Computed values

CsAlF4 (space group P4/mmm, no. 123) by DD-PBE0 → calculated band gap 12.68 eV
SrCaNBr (space group P-3m1) by SG4 → calculated band gap 2.00 eV
Zr2Rh2AsP (space group P-4m2) by HSE → calculated band gap 1.77 eV
L10 NiFe, +3.6% [001]/[100] shear strain by r²SCAN → calculated band gap 0.00 eV
CsZnTlF4 (space group I4mm, no. 107), +3% uniaxial deformation along [001] by HSE → calculated band gap 5.35 eV
Ba2Eu2InGa3Al4 (space group I4mm, no. 107) by HSE → calculated band gap 0.00 eV
Hf2PdGa (space group Fm-3m, no. 225) by HSE → calculated band gap 0.00 eV
Sc4ZrO4 (space group I4/m), on the lattice of Sc4ZrN4 by HSE → calculated band gap 0.00 eV
Cs2Rb2BeAsP (space group R3m, no. 160) by DD-r2SCANH → calculated band gap 2.15 eV
HfSeH2 (space group Pmn21), -1% uniaxial strain along [100] by LDA (remark: doubtful: the gap is so narrow that the bands may be crossed or inverted) → calculated band gap 0.04 eV
Ta2Ti2GeSi (space group P4mm, no. 99), constrained to the Ta2V2GeSi lattice by HSEsol → calculated band gap 0.00 eV
Mg3CdO4 (space group Imm2, no. 44) by AM05 → calculated band gap 1.85 eV
Hf2SnPtS8 (space group C2/m, no. 12) by LC-ωPBE → calculated band gap 6.11 eV
SiC (space group P42/mnm), -3% uniaxial strain along [100], other dimensions held by GW (G₀W₀@r2SCAN) → calculated band gap 3.10 eV [experiment: unstrained SiC (phase not stated): band gap = 3.2 eV]
CaAgI5Br (space group P1, no. 1), constrained to the SrAgI5Br lattice by HSE12s → calculated band gap 0.00 eV
CsKBrI (space group R3m, no. 160), +1% uniaxial deformation along [0001] by PBEsol+D3 → calculated band gap 3.97 eV
InGa4P5 (space group R3m, no. 160), -2% uniaxial deformation along [0001] by HISS → calculated band gap 2.23 eV
RuNi4 (space group R-3m, no. 166) by GGA-PBEsol → calculated band gap 0.00 eV
La3NOS2 (space group C2/m) by HSE → calculated band gap 2.92 eV
La3Bi6SbAs2 (space group C2/m, no. 12), biaxial ε∥ = +0.5%, (010) plane by HSE → calculated band gap 0.00 eV
Ga (space group Cmcm, no. 63) by r²SCAN → calculated band gap 0.00 eV [experiment: Ga (Cmce): band gap = 0 eV (a metal, no gap)]
Mg2Zn2OTe3 (space group Cm, no. 8) by B3LYP → calculated band gap 1.09 eV
Cu2VS4 (space group P-42m, no. 111), biaxial ε∥ = +1.6%, (001) plane by r2SCAN+rVV10 → calculated band gap 0.00 eV
BaSrTaNbO7 (space group P1, no. 1) by DSH+SOC → calculated band gap 7.64 eV
V2MoCu (space group P4/nmm, no. 129) by r²SCAN → calculated band gap 0.00 eV
BaCuF4 (space group P4/mbm, no. 127) by HSE → calculated band gap 5.24 eV
CaYZn2Ga4 (space group Amm2, no. 38), constrained to the CaYAu2Ga4 lattice by HISS → calculated band gap 0.00 eV
Au2AgAl (space group P4/mmm, no. 123) by GGA-PBEsol → calculated band gap 0.00 eV
HfTaIr4Zn2 (space group P4/mmm, no. 123) by GGA-PBEsol → calculated band gap 0.00 eV
LaLuO3 (space group Pmn21, no. 31) by HSE → calculated band gap 3.93 eV [experiment: LaLuO3 (Pnma): optical gap = 5.6 eV (at an unstated temperature, on a single crystal)]
zircon LuVO4 by HSE → calculated band gap 4.48 eV [experiment: band gap = 3.79 eV (normal-incidence reflectance maximum)]
VGeBi (space group I4mm, no. 107) by N12 → calculated band gap 0.00 eV